DFT results

Formula & Space group & Case & Method & Remark & Volume [Å³/atom] & measured \\
\hline
trinickel silicide & Fm$\bar{3}$m, No. 225 & - & DFT-LDA & - & 10.2 & - \\
CdZn$_{6}$Te$_{7}$ & R3m, No. 160 & - & Stillinger-Weber (force field) & - & 29.1 & - \\
VMnAl$_{2}$ & P4/mmm, No. 123 & -3% equibiaxial strain in (001) & r²SCAN & doubtful & 13.4 & - \\
SiS$_{3}$ & P2$_{1}$/m, No. 11 & pressurized to 1.5 GPa & DFT-LDA & - & 16.5 & - \\
In$_{8}$NAs$_{4}$Sb$_{3}$ & R3m, No. 160 & - & GGA-PBEsol & - & 28.9 & - \\
KBiSSe & Cm, No. 8 & - & PET-OMAD-S+D3(BJ) (machine-learned potential) & - & 26.8 & - \\
zinc-blende gallium(III) nitride & F$\bar{4}$3m, No. 216 & uniaxial [110] strain of -1.6% & PET-OMat-S+D3(BJ) (machine-learned potential) & - & 11.4 & unstrained GaN (P63mc): volume 11.52 Å³/atom (diffraction) \\
C12H8AuN5O3 & C2, #5 & - & rVV10 & - & 11.3 & - \\
AuSe$_{2}$Br$_{6}$ & P$\bar{1}$, No. 2 & pressurized to 2 GPa & r2SCAN+D3(BJ) & - & 27.8 & - \\
K$_{2}$Cu & P6/mmm, No. 191 & - & HSE & - & 39.9 & - \\
TaPt$_{6}$Pb & P4/mmm, No. 123 & - & GGA-PBEsol & - & 16.2 & - \\
PtCo$_{2}$CuRuAl$_{5}$ & Cm, No. 8 & uniaxial [010] strain of -1.5% & GGA-PBEsol & - & 13.7 & - \\
Pb2BiTaO6 & C2/m & -1% biaxial strain in the (100) plane & rev-vdW-DF2 & - & 15.2 & - \\
In$_{5}$GaN$_{5}$As & P3m1, No. 156 & - & GGA-PBEsol & - & 16.5 & - \\
LaRhNiSnSb & P4/nmm, No. 129 & -1% equibiaxial strain in (100) & r²SCAN & - & 20.4 & - \\
C$_{18}$H$_{8}$N$_{4}$O$_{2}$ & C2/m, No. 12 & uniaxial [100] strain of +2% & rVV10 & - & 9.6 & unstrained C18H8N4O2 (C2/m): volume 10.04 Å³/atom (296 K, diffraction) \\
CoCu & P$\bar{3}$m1, No. 164 & - & DFT-LDA & - & 10.5 & - \\
PbZr$_{5}$C$_{3}$Ge$_{3}$ & P3m1, No. 156 & - & r²SCAN & - & 20.8 & - \\
Fe$_{7}$Ni & Pmmm, No. 47 & - & PET-OMat-S (machine-learned potential) & - & 11.5 & - \\
CrMo$_{2}$Mn$_{6}$Si$_{3}$ & C2/m, No. 12 & - & r²SCAN & - & 11.5 & - \\
La2Sb & I4/mmm & - & r²SCAN & - & 33.0 & volume 32.32 Å³/atom (diffraction) \\
Pb$_{2}$TiO$_{4}$ & I4/mmm, No. 139 & pressurized to 12 GPa & HSE & - & 13.0 & - \\
antiperovskite Ti$_{3}$InN & - & uniaxial [001] strain of -1.6% & HSE & - & 14.5 & - \\
Ca2Si3O8 & C2/m & - & SevenNet-l3i5 (machine-learned potential) & - & 10.7 & - \\